Simulation summary

Formula & Space group & Case & Method & Remark & Result & measured \\
\hline
CdV3O7 & R-3 & - & r2SCAN meta-GGA & - & maximum local spin moment 0.950 μ_B & - \\
Au2CdMnCl6 & R3 & - & DFT (PBEsol) & - & maximum local spin moment 4.394 μ_B & - \\
CdMnSe2 & Cm & uniaxial strain ∥ [001]: +1.5% & DFT-LDA & - & maximum local spin moment 3.980 μ_B & - \\
Bi2FeAlO6 & R3 & (0001) in-plane biaxial strain of +1.5% & SCAN & - & maximum local spin moment 4.097 μ_B & - \\
Mn3CoNi4 & Cmmm & - & DFT (PBE) & - & maximum local spin moment 3.414 μ_B & - \\
H2CoO2 & P-3m1 & (0001) in-plane biaxial strain of +1.6% & HSE06 hybrid DFT & - & maximum local spin moment 2.746 μ_B & - \\
NiWO4 & P2/c & +1% uniaxial strain along [100] & DFT (PBEsol) & not the ground state & maximum local spin moment 1.501 μ_B; strain energy 0.490 meV per atom; uniaxial tensile stress (negative in compression) 1.532 GPa & unstrained NiWO4 (P2/c): ordered moment = 2.25 μB (single crystal, for Ni, single-crystal neutron diffraction) \\
Ni2SiO4 & Fd-3m & magnetic ordering: ferromagnetic & DFT-LDA & - & maximum local spin moment 1.535 μ_B & Ni2SiO4 (Pnma): ordered moment = 2.08 μB (for Ni, the larger of two sites' moments, at 2 K, by neutron diffraction, on a powder) \\
CrSnO4 & P21/c & - & r2SCAN meta-GGA & - & maximum local spin moment 0.000 μ_B & - \\
BiMn2NiO6 & Cmcm & - & r2SCAN meta-GGA & - & maximum local spin moment 3.480 μ_B & - \\
Bi2RuAlO6 & C2/m & - & HSE06 hybrid DFT & doubtful & maximum local spin moment 0.830 μ_B & - \\
Ni6OF11 & Amm2 & - & r2SCAN meta-GGA & - & maximum local spin moment 1.810 μ_B & - \\
CdNiCl4 & - & atomically thin sheet & DFT (PBE) & - & maximum local spin moment 1.479 μ_B & - \\
MoVP2I2 & P-6m2 & - & HSEsol & - & maximum local spin moment 1.735 μ_B & - \\
VS2 & - & atomically thin sheet, cell parameters taken from WS2 & HSE06 hybrid DFT & - & maximum local spin moment 1.053 μ_B & - \\
Sc3Mn2Ge3 & Cmcm & - & DFT (PBE) & - & maximum local spin moment 2.700 μ_B & - \\
LiLa4MnO8 & Cmmm & - & PBE+U & - & maximum local spin moment 3.720 μ_B & LiLa4MnO8 (alloy, I4/mmm): ordered moment = 3.61 μB (for Mn, 2 K, neutron powder diffraction) \\
V2GeO4F2 & Pnma & (100) in-plane biaxial strain of -1% & DFT (PBEsol) & - & maximum local spin moment 1.455 μ_B; strain energy 1.033 meV per atom; mean in-plane normal stress in the tension-positive convention -1.597 GPa & - \\
Cu2CoSnSe4 & C2 & - & DFT (PBE) & - & maximum local spin moment 2.043 μ_B & - \\
CuMnO2 & P-1 & - & DFT (PBEsol) & - & maximum local spin moment 3.476 μ_B & ordered moment = 3.03 μB (triclinic low-temperature crednerite (C-1 setting), for Mn, 4 K, neutron powder diffraction) \\
Li6PdV2F18 & C2 & - & r2SCAN meta-GGA & - & maximum local spin moment 0.960 μ_B & - \\
K6MnO4 & P63mc & - & r2SCAN meta-GGA & - & maximum local spin moment 4.360 μ_B & - \\
Cr4S3OBr4 & - & atomically thin sheet & DFT-LDA & - & maximum local spin moment 3.195 μ_B & - \\
Rb2Mn2Sb2O7 & Imm2 & - & r2SCAN meta-GGA & - & maximum local spin moment 3.740 μ_B & - \\